DFT results

Formula  Symmetry  Method  Shear modulus [GPa]  Young's modulus [GPa]  expt.
SiB4O8  C2  DFT-r2SCAN  148  352  -
MgNb₂O₄  P6₃/mmc, hexagonal  DFT-r2SCAN  52  141  -
Ag₂AuSn₅P₆  P3̄m1, trigonal  DFT-r2SCAN  29  78  -
MgSn₂S₄  Fd3̄m, cubic  DFT-r2SCAN  9  25  -
Mg₂TiAlB₈  P6/mmm, hexagonal  DFT-r2SCAN  149  352  -
Cs₂SrSiSe₄  P2₁/c, monoclinic  DFT-r2SCAN  10  26  -
Cs₂Ag₂Cu₂TaVTe₈  P2₁, monoclinic  r2SCAN+rVV10  11  27  -
Tm3Ag3Sb4  I-43d  r2SCAN+rVV10  40  102  -
PtAlGe  F4̄3m, cubic  DFT-r2SCAN  29  81.4  -
GaGeSe  P3̄m1, trigonal  r2SCAN+D4  23  58  -
Hf₂Co₃Ni  R3̄m, rhombohedral  DFT-r2SCAN  77  201  -
Nb₂O₃F₃  R3̄m, rhombohedral  DFT-r2SCAN  66  172  -
TmS  Fm3̄m, cubic  r2SCAN+rVV10  54  139  -
CaYCu₂O₄  I4/mmm, tetragonal  DFT-r2SCAN  64  168  -
beta-LiAl  -  DFT-r2SCAN  40  94  -
Ge₉O₃N₁₀  P2₁/m, monoclinic  DFT-r2SCAN  52  133  -
Ba2HfTe4  Pbam  r2SCAN+rVV10  19  47  -
YRhSi₂  Cmcm, orthorhombic  r2SCAN+rVV10  44  118  -
Ba₃WO₆  P2₁/c, monoclinic  r2SCAN+U  39  103  -
TiO₂(H)  -  DFT-r2SCAN  42  111  TiO2 (P42/mnm): shear modulus = 111.6 GPa (Hill average of measured elastic constants); TiO2 (phase not stated): Young's modulus = 283 GPa (298 K, isotropic average from single-crystal elastic constants)
NaCu₃O₂  Ibam, orthorhombic  r2SCAN+U  20  56  -
CuAu₃O₆  P1, triclinic  DFT-r2SCAN  47  123  -
Sn4TeSe7  R3m  DFT-r2SCAN  22  55  -
Ti₂SnO₆  Pbcn, orthorhombic  DFT-r2SCAN  96  252  -
LaP₃N₆  Pbca, orthorhombic  DFT-r2SCAN  66  166  -
FeCoB₂  Pmc2₁, orthorhombic  DFT-r2SCAN  155.3  393  -
Hf2TiO6  Pbcn  DFT-r2SCAN  74  194  -
Ag2Pb2Te2Se  R-3m  r2SCAN+rVV10  19  51  -
MgZr₂N₃  C2/c, monoclinic  DFT-r2SCAN  161  389  -
Pr2O2Se  P-3m1  r2SCAN+rVV10  57  144  -
Cs₂TlCuO₂  C2/c, monoclinic  r2SCAN+U  8  21  -
tetradymite-type Bi₂Te₂Se  R3̄m, rhombohedral  r2SCAN+rVV10  18  46  -